Calculated properties

When La2Rh4FeP3 (P-4m2) is calculated with HSE03, the calculated Eg is 0.00 eV.

When TiNb₂AlC₂ (P6₃/mmc) is calculated with r2SCAN+SOC, the heat of formation is -0.80 eV atom⁻¹.

When LiSb₃O₄Br₂ (Amm2) ((100) plane strained biaxially by -1%) is calculated with HSE06, the electron effective mass is 0.55 m_e.

When BaAuZn₂Pb (I4mm) (in the unit cell of BaAuZn₂Ge) is calculated with MACE-MPA-0 (machine-learned potential), the G_Hill is 9.41 GPa, the Young's modulus (Voigt–Reuss–Hill average) is 27.28 GPa, the elastic stiffness c11 is 122.0 GPa, the elastic stiffness c12 is 63.79 GPa, the elastic stiffness c13 is 87.10 GPa and the elastic stiffness c33 is 101.0 GPa.

When Y3Sc3Al2N8 (R3m) is calculated with HISS, the calculated Eg is 1.59 eV.

When LaPt2Ga2 (P4/nmm) is calculated with PET-OMat-S (machine-learned potential) (remark: without LO-TO splitting), the highest optical phonon frequency at Γ is 219 1/cm.

When CrRu₂MgZn (Pmmn) is calculated with HSE06, the average volume per atom is 14.0 Å³ per atom.

We ran PET-OMAD-S (machine-learned potential) on Zr₃Ga₂ (P4/mbm) and found that its average volume per atom is 19.4 Å³ per atom. In experiments on it, the volume is 19.94 Å³/atom (diffraction).